Simulation summary

When Al4NP3 (R3m) (on the lattice of Ga4NP3) is calculated with GFN1-xTB (tight binding), the Hill-averaged shear modulus G_H is 32.19 GPa, the isotropic Young's modulus in the Voigt–Reuss–Hill (VRH) scheme is 81.59 GPa, the C11 is 105.2 GPa, the C12 is 42.50 GPa, the C13 is 27.66 GPa and the C33 is 120.0 GPa.

When orthorhombic CuSn4 (No. 68) ((001)-plane biaxial strain: -1%) is calculated with RPBE, the strain energy E_s is 1.625 meV/atom and the mean in-plane stress (negative in compression) is -0.885 GPa.

We ran GGA-PBE on monoclinic NiAs2 (No. 15) (uniaxial strain ∥ [001]: +3%) and found that its lowest Γ-point phonon frequency excluding acoustic modes (imaginary reported as negative) is -61.61 cm-1.

When monoclinic Sc2InAlN4 (No. 12) (uniaxial strain ∥ [100]: +2.4%) is calculated with GGA-PBEsol (remark: doubtful: the k-points may have missed a band edge, or a crossing of bands), the reciprocal of the direction-averaged inverse hole effective mass is 0.605 mₑ.

When tetragonal HfNbTa2Mo4 (No. 123) is calculated with SevenNet-0 (machine-learned potential), the bulk modulus B is 209 GPa.

When orthorhombic Al8AsPSb6 (No. 38) (under +1.8% shear between [001] and [100]) is calculated with GGA-PBEsol, the strain energy E_s is 1.096 meV/atom and the stress in shear is 0.717 GPa.

When trigonal Pb3HfZr2Se9 (No. 156) (at 2 gigapascals) is calculated with r²SCAN, the cell length a is 7.327 Å, the c is 9.291 Å, the mass density is 6.509 g/cm3, the nearest-neighbor distance averaged over all atoms is 2.636 Å, the shortest Se nearest-neighbour distance is 2.560 Å and the maximum distance from Se to its first-shell neighbors is 2.889 Å.

We ran PET-OMat-S (machine-learned potential) on tetragonal Fe2P (No. 129) and found that its volume per atom is 11 Å^3/atom. As measured, Fe2P (P-62m) has a volume of 10.77 Å³/atom (diffraction).

We ran GGA-PBEsol on cubic HgTe (No. 216) and found that its elastic-constant Debye temperature T_D is 138.3 K. In experiments on HgTe (F-43m), the Debye temperature is 141 K (sphalerite).

When a sheet of MoWSe4 is calculated with GGA-PBE, the computed E_g is 1.6 eV.

We ran GGA-PBE on orthorhombic GaAl2NP2 (No. 44) and found that its mass density is 3.221 g/cm3, its nearest-neighbor distance averaged over all atoms is 2.086 Å, its cell length a is 3.670 Å, its unit-cell parameter b is 11.00 Å, its c is 5.098 Å and its average P-site bond length (4 nearest neighbors) is 2.359 Å.

When Ruddlesden-Popper Ba2SnO4 (No. 139) ((110)-plane biaxial strain: +1.5%) is calculated with GGA-PBEsol, the lattice strain Δd/d_0 of the (110) planes is -1.060 %.

We ran GGA-PBEsol on orthorhombic CaSrBi (No. 44) and found that its mass density is 5.311 g/cm3, its nearest-neighbor distance averaged over all atoms is 3.308 Å, its cell length a is 4.899 Å, its unit-cell parameter b is 4.945 Å, its c is 17.38 Å and its Ca-site bond distance averaged over the first neighbor shell is 3.462 Å.

We ran r2SCAN0 on trigonal In3Al3N5P (No. 156) and found that its computed minimum direct band gap is 0.586 eV.

When MnVS4 (Cmmm) is calculated with revPBE, the density of states within about 0.2 eV of the Fermi energy is 0.676 states/eV per atom, the spin polarisation in the vicinity of the Fermi level is -21.30 % and the largest on-site spin moment is 1.816 μ_B.

We ran GGA-PBEsol on hexagonal NbMo3N4 (No. 187) (P-6m2 ordered phase, 12% dissimilar pairs) and found that its density of states within about 0.4 eV of the Fermi energy is 0.450 states/eV per atom.

We ran GGA-PBEsol on tetragonal Ti2TaNbRu4 (No. 123) ((001)-plane biaxial strain: -1%) and found that its density of states within about 0.2 eV of the Fermi energy is 0.814 states/eV per atom, its strain energy E_s is 2.183 meV/atom and its mean in-plane stress (negative in compression) is -2.122 GPa.

When a sheet of CrOCl is calculated with WC, the VBM depth below vacuum is 5.6 eV.

When a sheet of CuNiO4 (+3% biaxial strain in its plane) is calculated with PBE+U (remark: doubtful: the gap is so narrow that the bands may be crossed or inverted), the computed E_g is 0.1 eV.

We ran rSCAN on hcp Ni and found that its density of states within about 0.2 eV of the Fermi energy is 1.676 states/eV per atom, its spin polarisation in the vicinity of the Fermi level is -82.88 % and its largest on-site spin moment is 0.835 μ_B. In the lab, Ni (Fm-3m) shows an ordered moment of 0.6 μB (for Ni, reduced to saturation at 0 K).

We ran r²SCAN on orthorhombic Ti2N2O (No. 36) and found that its lowest Γ-point phonon frequency excluding acoustic modes (imaginary reported as negative) is 116.3 cm-1.

When NiSb2 (Pnnm) (+2.4% biaxial strain in the (001) plane) is calculated with GGA-PBE, the computed E_g is 0.0 eV.

When monoclinic SnGeSeTe (No. 6) is calculated with DFT-LDA, the volume per atom is 26 Å^3/atom.

We ran HSEsol on orthorhombic Cu3PSe4 (No. 31) ((100)-plane biaxial strain: +1%) and found that its computed E_g is 1.0 eV. In experiments on unstrained Cu3PSe4 (Pmn21), the band gap is 1.4 eV (powder, 295 K, diffuse reflectance).

We ran HSE on a nanosheet of MoS2 and found that its computed E_g is 2.2 eV.

We ran GGA-PBE on La2AlLuO6 (Pm) (-0.8% biaxial strain in the (001) plane) and found that its volume per atom is 17 Å^3/atom.

We ran GGA-PBE on orthorhombic SrCaSn (No. 62) and found that its computed minimum direct band gap is 0.332 eV.

When tetragonal Al3Si6N11 (No. 100) is calculated with GGA-PBEsol, the volume per atom is 11 Å^3/atom.

When hexagonal Mn2As (No. 189) (in the Mn2P lattice) is calculated with GGA-PBE, the magnetic moment per atom is 1.2 Bohr magnetons per atom.

We ran GGA-PBE on NiCrO3 (R3) and found that its largest on-site spin moment is 2.292 μ_B.

When tetragonal BaCaTi2O6 (No. 123) ((110)-plane biaxial strain: +3%) is calculated with r²SCAN, the lattice strain Δd/d_0 of the (110) planes is -1.732 %.

When SrMg2N2 (P-3m1) is calculated with GGA-PBE, the cell length a is 3.639 Å, the c is 6.397 Å, the mass density is 3.717 g/cm3, the nearest-neighbor distance averaged over all atoms is 2.294 Å, the shortest N nearest-neighbour distance is 2.177 Å and the maximum distance from N to its first-shell neighbors is 2.248 Å. In the lab, it shows a = 3.622, c = 6.359 Å.